DFT results

At the DFT-HSE06 level, trigonal molybdenum manganese gallium carbide Mo3MnGa2C2 (P3m1) shows a computed band gap of 0.00 eV.

At the DFT-PBEsol level, orthorhombic ordered In0.5Ga0.5As (Amm2) shows a computed band gap of 0.00 eV. In experiments on In0.5Ga0.5As (alloy, F-43m), the band gap is 0.75 eV.

According to DFT-HSE06, scheelite yttrium orthoniobate has a computed band gap of 5.57 eV. In experiments on YNbO4 (C2/c), the band gap is 4.1 eV (powder, absorption edge and luminescence excitation).

According to HSE06+D3(BJ), a nanosheet of orthorhombic niobium telluride NbTe3 (Cmcm) (1 ML) has a computed band gap of 0.00 eV.

At the HSEsol level, a (10-10)-oriented surface of rhombohedral NaAcPo2 (R-3m) (film thickness 8.3 Å) shows a computed band gap of 1.65 eV.

According to DFT-HSE06, a (10-10)-oriented surface of hexagonal YbAuIn intermetallic (P-62m) (film thickness 13.5 Å) has a computed band gap of 0.00 eV.

At the optPBE-vdW level, the (100) surface of Pb3Sn2SSe4 (I4/mmm) (8.5 Å film) shows a computed band gap of 0.90 eV.

According to DFT-HSE06, orthorhombic beryllium iron ruthenium silicide Be2FeRuSi2 (Amm2) has a computed band gap of 0.96 eV.

At the HSEsol level, tetragonal Ti3Ni2Al intermetallic (P4/mmm) shows a computed band gap of 0.00 eV.

At the vdW-DF2 level, trigonal ScAg3Zn8 intermetallic (P3m1) shows a computed band gap of 0.00 eV.

According to PBE0, monoclinic MgAg2GeSe4 (C2) has a computed band gap of 2.26 eV.

According to N12-SX, a (100)-oriented surface of orthorhombic mercury zinc sulfide HgZn2S3 (Imm2) (film thickness 7.8 Å) has a computed band gap of 2.79 eV.

At the DFT-HSE06 level, monoclinic MgAu8Al2 intermetallic (C2/m) shows a computed band gap of 0.00 eV.

According to HISS, a (001)-oriented surface of monoclinic gallium orthovanadate (C2/m) (film thickness 18.6 Å) has a computed band gap of 4.32 eV.

At the DFT-PBEsol level, a (11-20)-oriented surface of trigonal Al2B2P3As (P3m1) (film thickness 5.3 Å) (remark: doubtful: the gap is so narrow that the bands may be crossed or inverted) shows a computed band gap of 0.10 eV.

According to DFT (LDA), tetragonal Ag8Sn intermetallic (I4/mmm) has a computed band gap of 0.00 eV.

At the DFT-r2SCAN level, orthorhombic La3Al2Ga2 intermetallic (Immm) shows a computed band gap of 0.00 eV.

According to r2SCAN+D3(BJ)-ATM, a (001)-oriented surface of orthorhombic lanthanum oxide LaO3 (Cmcm) (film thickness 10.4 Å) has a computed band gap of 0.00 eV.

At the HISS level, a thin (11-20)-oriented layer of Ag5Al intermetallic (roughly 9 Å in thickness, corresponding to a {110} face of the cubic parent) shows a computed band gap of 0.00 eV.

At the optB88-vdW level, monoclinic ordered RuAl0.5Ga1.5 (C2) (remark: doubtful: the gap is so narrow that the bands may be crossed or inverted) shows a computed band gap of 0.10 eV.

At the DFT-HSE06 level, the (11-20) surface of Mo2Ru4CuAl (R-3m) (10.6 Å film) shows a computed band gap of 0.00 eV.

According to EV93, a (010)-oriented surface of orthorhombic MgSc3Zn intermetallic (Cmcm) (film thickness 9.5 Å) has a computed band gap of 0.00 eV.

According to DFT-PBEsol, a (001)-oriented surface of monoclinic zirconium titanium nitride ZrTiN (C2/m) (film thickness 9.9 Å) has a computed band gap of 0.00 eV.

According to DFT-HSE06, a (10-11)-oriented surface of rhombohedral silver tin selenide Ag4Sn2Se5 (R-3m) (film thickness 7.2 Å) has a computed band gap of 0.00 eV.

According to DFT-HSE06, a (110)-oriented surface of cubic lithium calcium cobalt hydride LiCaCoH6 (F-43m) (film thickness 4.7 Å) has a computed band gap of 4.76 eV.

According to DFT-HSE06, orthorhombic In2BiSbO8 (Immm) has a computed band gap of 1.25 eV.

At the DFT-HSE06 level, a (110)-oriented surface of tetragonal Nb8W intermetallic (I4/mmm) (film thickness 20.8 Å) shows a computed band gap of 0.00 eV.

At the GW (G0W0 from r2SCAN) level, a nanosheet of monoclinic InGa3Te2Se2 (Cm) (1 ML) shows a computed band gap of 2.28 eV.

According to WC, a thin (001)-oriented layer of Ti2Co intermetallic (roughly 10 Å in thickness, corresponding to a {100} face of the cubic parent) has a computed band gap of 0.00 eV.

At the OFR2 level, NiGe (P213) shows a computed band gap of 0.00 eV.

At the DFT-PBEsol level, a thin (0001)-oriented layer of Ir3Rh intermetallic (~11 Å thick, outermost Ir replaced by Zn) shows a computed band gap of 0.00 eV.

At the DFT-PBEsol level, SnSe (I4/m) shows a computed band gap of 0.62 eV. Experiment gives SnSe (Pnma) a band gap of 0.85 eV (300 K, infrared absorption edge).